How well do first-principles methods describe HoCoIn5 (P4/mmm)?

### Lattice constant a
| source | value | notes |
|---|---|---|
| DFT (PBEsol) | 4.507 Å | calculated |
| lab | 4.547 Å | diffraction |

### Volume
| source | value | notes |
|---|---|---|
| DFT (PBE) | 22.5 Å³/atom | calculated |
| DFT (r2SCAN) | 21.78 Å³/atom | calculated |
| lab | 21.89 Å³/atom | diffraction |

### Lattice constant c
| source | value | notes |
|---|---|---|
| DFT (PBEsol) | 7.379 Å | calculated |
| lab | 7.411 Å | diffraction |